Calculated properties

Li2C2N8·2H2O [P-1, No. 2]
functional: r²SCAN+rVV10 shifted to the HSE06 gap
static refractive index n(0): 1.69
electronic dielectric constant: 2.86
real refractive index (589 nm): 1.72
optical birefringence (λ → ∞): 0.376
birefringence value (Δn) at λ = 589 nm: 0.409
Abbe no.: 34

Ag2PdO2 [Immm, No. 71]
functional: r²SCAN shifted to the HSE06 gap
static refractive index n(0): 2.86
electronic dielectric constant: 8.19
real refractive index (589 nm): 3.26
optical birefringence (λ → ∞): 0.176
birefringence value (Δn) at λ = 589 nm: 0.293
direct absorption edge (α = 1 μm⁻¹): 2.42 eV

Na5IO4Cl2 [Amm2]
functional: r²SCAN shifted to the HSE06 gap
static refractive index n(0): 1.61
electronic dielectric constant: 2.59
real refractive index (589 nm): 1.64
optical birefringence (λ → ∞): 0.126
birefringence value (Δn) at λ = 589 nm: 0.141
Abbe no.: 32

Li2PbMnBr6 [R3, No. 146]
functional: r²SCAN+U+rVV10 shifted to the HSE06 gap
static refractive index n(0): 2.03
electronic dielectric constant: 4.11
real refractive index (589 nm): 2.10
optical birefringence (λ → ∞): 0.019
birefringence value (Δn) at λ = 589 nm: 0.020
Abbe no.: 20

CdIn4As4S [R3m]
functional: r²SCAN+rVV10 shifted to the HSE06 gap
static refractive index n(0): 3.27
electronic dielectric constant: 10.7
real refractive index (589 nm): 3.55
optical birefringence (λ → ∞): 0.156
birefringence value (Δn) at λ = 589 nm: 0.093
direct absorption edge (α = 1 μm⁻¹): 0.54 eV

TlCdBr2Cl [P4/mmm, No. 123]
functional: r²SCAN+rVV10 shifted to the HSE06 gap
static refractive index n(0): 2.03
electronic dielectric constant: 4.14
real refractive index (589 nm): 2.11
optical birefringence (λ → ∞): 0.014
birefringence value (Δn) at λ = 589 nm: 0.020
direct absorption edge (α = 1 μm⁻¹): 3.25 eV

K2Na2P2S6 [C2/m, No. 12]
functional: r²SCAN+rVV10 shifted to the HSE06 gap
static refractive index n(0): 1.97
electronic dielectric constant: 3.89
real refractive index (589 nm): 2.04
optical birefringence (λ → ∞): 0.123
birefringence value (Δn) at λ = 589 nm: 0.136
Abbe no.: 22

RaPdF6 [R-3m, No. 166]
functional: r²SCAN shifted to the HSE06 gap
static refractive index n(0): 1.71
electronic dielectric constant: 2.91
real refractive index (589 nm): 1.74
optical birefringence (λ → ∞): 0.039
birefringence value (Δn) at λ = 589 nm: 0.041
Abbe no.: 34

huntite CaMg3(CO3)4
functional: r²SCAN shifted to the HSE06 gap
static refractive index n(0): 1.63
electronic dielectric constant: 2.64
real refractive index (589 nm): 1.64
optical birefringence (λ → ∞): 0.172
birefringence value (Δn) at λ = 589 nm: 0.180
Abbe no.: 71
lab value: refractive index 1.617 (huntite, at 589 nm, average index of fine-grained aggregate)

Na3ScAl2Se6 [C2/m, No. 12]
functional: r²SCAN shifted to the HSE06 gap
static refractive index n(0): 2.45
electronic dielectric constant: 6.00
real refractive index (589 nm): 2.62
optical birefringence (λ → ∞): 0.164
birefringence value (Δn) at λ = 589 nm: 0.244
direct absorption edge (α = 1 μm⁻¹): 2.75 eV

C15H14BrN [Cc, No. 9]
functional: r²SCAN+rVV10 shifted to the HSE06 gap
static refractive index n(0): 1.85
electronic dielectric constant: 3.44
real refractive index (589 nm): 1.95
optical birefringence (λ → ∞): 0.506
birefringence value (Δn) at λ = 589 nm: 0.646
Abbe no.: 10

TlVCl4 [I41/amd, No. 141]
functional: r²SCAN+U+rVV10 shifted to the HSE06 gap
static refractive index n(0): 1.78
electronic dielectric constant: 3.16
real refractive index (589 nm): 1.83
optical birefringence (λ → ∞): 0.046
birefringence value (Δn) at λ = 589 nm: 0.053
Abbe no.: 20

BaSrH2Cl2 [P4mm]
functional: r²SCAN shifted to the HSE06 gap
static refractive index n(0): 1.82
electronic dielectric constant: 3.32
real refractive index (589 nm): 1.86
optical birefringence (λ → ∞): 0.000
birefringence value (Δn) at λ = 589 nm: 0.002
Abbe no.: 34

monoclinic Cu2SiS3 [Cc, No. 9]
functional: r²SCAN shifted to the HSE06 gap
static refractive index n(0): 2.67
electronic dielectric constant: 7.15
real refractive index (589 nm): 2.90
optical birefringence (λ → ∞): 0.041
birefringence value (Δn) at λ = 589 nm: 0.115
direct absorption edge (α = 1 μm⁻¹): 2.58 eV

KAgBiCl5 [C2/c]
functional: r²SCAN shifted to the HSE06 gap+SOC
static refractive index n(0): 1.95
electronic dielectric constant: 3.80
real refractive index (589 nm): 2.05
optical birefringence (λ → ∞): 0.056
birefringence value (Δn) at λ = 589 nm: 0.074
Abbe no.: 11

Ba3Ac2UAs6 [C2/m, No. 12]
functional: r²SCAN+rVV10 shifted to the HSE06 gap
static refractive index n(0): 3.31
electronic dielectric constant: 11.0
real refractive index (589 nm): 3.63
optical birefringence (λ → ∞): 0.150
birefringence value (Δn) at λ = 589 nm: 0.403
direct absorption edge (α = 1 μm⁻¹): 1.21 eV

RhSbSe [Pca21, No. 29]
functional: r²SCAN shifted to the HSE06 gap
static refractive index n(0): 4.16
electronic dielectric constant: 17.3
real refractive index (589 nm): 5.42
optical birefringence (λ → ∞): 0.012
birefringence value (Δn) at λ = 589 nm: 0.446
direct absorption edge (α = 1 μm⁻¹): 1.58 eV

ZnIr2Te4 [Fd-3m, No. 227]
functional: r²SCAN shifted to the HSE06 gap+SOC
static refractive index n(0): 3.66
electronic dielectric constant: 13.4
real refractive index (589 nm): 4.47
direct absorption edge (α = 1 μm⁻¹): 1.26 eV
computed excess of the optical onset over the energy gap: 0.53 eV
direct absorption edge (α = 10 μm⁻¹): 1.88 eV

Sr2YFeO5 [Cmc21]
functional: r²SCAN+U shifted to the HSE06 gap
static refractive index n(0): 1.93
electronic dielectric constant: 3.72
real refractive index (589 nm): 1.97
optical birefringence (λ → ∞): 0.027
birefringence value (Δn) at λ = 589 nm: 0.028
Abbe no.: 30

KZn4Sb3O12 [R3, No. 146]
functional: r²SCAN shifted to the HSE06 gap
static refractive index n(0): 1.86
electronic dielectric constant: 3.48
real refractive index (589 nm): 1.90
optical birefringence (λ → ∞): 0.000
birefringence value (Δn) at λ = 589 nm: 0.001
Abbe no.: 32

copper(II) hexafluoroarsenate [P-1, No. 2]
functional: r²SCAN+rVV10 shifted to the HSE06 gap
static refractive index n(0): 1.46
electronic dielectric constant: 2.12
real refractive index (589 nm): 1.46
optical birefringence (λ → ∞): 0.026
birefringence value (Δn) at λ = 589 nm: 0.028
Abbe no.: 92

Cs2CaMgAs2 [Ibam, No. 72]
functional: r²SCAN+rVV10 shifted to the HSE06 gap
static refractive index n(0): 2.47
electronic dielectric constant: 6.09
real refractive index (589 nm): 2.77
optical birefringence (λ → ∞): 0.036
birefringence value (Δn) at λ = 589 nm: 0.075
direct absorption edge (α = 1 μm⁻¹): 2.46 eV

TlUS3 [Pm-3m, No. 221]
functional: r²SCAN+rVV10 shifted to the HSE06 gap
static refractive index n(0): 2.99
electronic dielectric constant: 8.97
real refractive index (589 nm): 3.04
direct absorption edge (α = 1 μm⁻¹): 1.63 eV
computed excess of the optical onset over the energy gap: 0.00 eV
direct absorption edge (α = 10 μm⁻¹): 1.71 eV

NH4CuPO4·H2O [P21/c]
functional: r²SCAN+rVV10 shifted to the HSE06 gap
static refractive index n(0): 1.62
electronic dielectric constant: 2.62
real refractive index (589 nm): 1.64
optical birefringence (λ → ∞): 0.034
birefringence value (Δn) at λ = 589 nm: 0.039
Abbe no.: 47

rhombohedral zinc indium sulfide
functional: r²SCAN+rVV10 shifted to the HSE06 gap
static refractive index n(0): 2.57
electronic dielectric constant: 6.60
real refractive index (589 nm): 2.80
optical birefringence (λ → ∞): 0.182
birefringence value (Δn) at λ = 589 nm: 0.437
direct absorption edge (α = 1 μm⁻¹): 1.71 eV
lab value: refractive index 2.5 (single crystal, at 480 nm, interference fringes at 10 micrometre wavelength); ZnIn2S4 (layered): electronic permittivity 6 (in the basal plane, 300 K, infrared)

bismuth chloride [P-31m, No. 162]
functional: r²SCAN shifted to the HSE06 gap+SOC
static refractive index n(0): 2.13
electronic dielectric constant: 4.53
real refractive index (589 nm): 2.26
optical birefringence (λ → ∞): 0.074
birefringence value (Δn) at λ = 589 nm: 0.091
Abbe no.: 11

tungsten trioxide [P-421m, No. 113]
functional: r²SCAN shifted to the HSE06 gap
static refractive index n(0): 2.25
electronic dielectric constant: 5.05
real refractive index (589 nm): 2.36
optical birefringence (λ → ∞): 0.067
birefringence value (Δn) at λ = 589 nm: 0.098
direct absorption edge (α = 1 μm⁻¹): 3.67 eV
lab value: WO3 (P21/c): refractive index 2.5 (single crystal, 298 K, mean of principal indices, modified Chaulnes method), electronic permittivity 5 (300 K), size of the birefringence 0.42 (single crystal, 298 K, maximum birefringence, modified Chaulnes method)

TlTa(PO4)2 [P-3m1, No. 164]
functional: r²SCAN shifted to the HSE06 gap
static refractive index n(0): 1.76
electronic dielectric constant: 3.10
real refractive index (589 nm): 1.80
optical birefringence (λ → ∞): 0.010
birefringence value (Δn) at λ = 589 nm: 0.009
Abbe no.: 32

silicon ditelluride [Ibam, No. 72]
functional: r²SCAN+rVV10 shifted to the HSE06 gap
static refractive index n(0): 2.80
electronic dielectric constant: 7.83
real refractive index (589 nm): 3.26
optical birefringence (λ → ∞): 0.435
birefringence value (Δn) at λ = 589 nm: 0.639
direct absorption edge (α = 1 μm⁻¹): 1.81 eV

TlV3O6(SeO3)2 [P63, No. 173]
functional: r²SCAN+rVV10 shifted to the HSE06 gap
static refractive index n(0): 2.21
electronic dielectric constant: 4.87
real refractive index (589 nm): 2.30
optical birefringence (λ → ∞): 0.266
birefringence value (Δn) at λ = 589 nm: 0.297
Abbe no.: 18

KLuFeO3 [Cmcm, No. 63]
functional: r²SCAN+U shifted to the HSE06 gap
static refractive index n(0): 1.85
electronic dielectric constant: 3.44
real refractive index (589 nm): 1.91
optical birefringence (λ → ∞): 0.089
birefringence value (Δn) at λ = 589 nm: 0.087
direct absorption edge (α = 1 μm⁻¹): 3.21 eV

Pb2HgO2F2 [C2/m, No. 12]
functional: r²SCAN shifted to the HSE06 gap
static refractive index n(0): 2.06
electronic dielectric constant: 4.22
real refractive index (589 nm): 2.12
optical birefringence (λ → ∞): 0.149
birefringence value (Δn) at λ = 589 nm: 0.168
Abbe no.: 21